First-principles data

At the optPBE-vdW level, Zr2Ni2Li (P4/mbm, no. 127) shows a V/N of 17.0 Å³/atom. At the DFT-PBEsol level, ordered Au2C3Se1.5S1.5 (P1, no. 1) shows a V/N of 18.2 Å³/atom. At the PET-OMat-S (machine-learned potential) level, ordered AgAl0.25Ga0.75Te2 (Cm, no. 8) shows a V/N of 32.1 Å³/atom. According to DFT-PBEsol, CaCuAs (P-62m, no. 189) has a V/N of 18.2 Å³/atom. According to DFT (r2SCAN), V2MnRu3 (P4/mmm, no. 123) (remark: not the ground state) has a V/N of 13.6 Å³/atom. According to hybrid DFT (HSE06), Bi2Te2O7 (C2/m, no. 12) has a V/N of 17.4 Å³/atom. According to DFT (r2SCAN), ordered In0.75Ga0.25As0.5Sb0.125P0.375 (Fmm2, no. 42) has a V/N of 26.7 Å³/atom. At the DFT-PBEsol level, orthorhombic MnCoGe shows a V/N of 12.4 Å³/atom. At the DFT (r2SCAN) level, FeZn2 (Cmcm) shows a V/N of 13.1 Å³/atom. At the DFT-PBEsol level, Zr3N (R-3c, no. 167) shows a V/N of 17.7 Å³/atom. At the rev-vdW-DF2 level, SiSe (Cmc21) shows a V/N of 24.3 Å³/atom. According to DFT (r2SCAN), RbTlAu2I4 (I222, no. 23) has a V/N of 40.8 Å³/atom. At the DFT-PBEsol level, Zn2SeTe (I-42m) shows a V/N of 25.1 Å³/atom. At the DFT-PBEsol level, NiSi (Pmmn, no. 59) shows a V/N of 11.3 Å³/atom. When NiSi (Pnma) is measured, the volume is 12.09 Å³/atom (diffraction). At the PET-OMat-S+D3(BJ) (machine-learned potential) level, InGaTe3 (Cc) shows a V/N of 33.0 Å³/atom. According to DFT (r2SCAN), Ni5S8 (C2/m) has a V/N of 14.9 Å³/atom.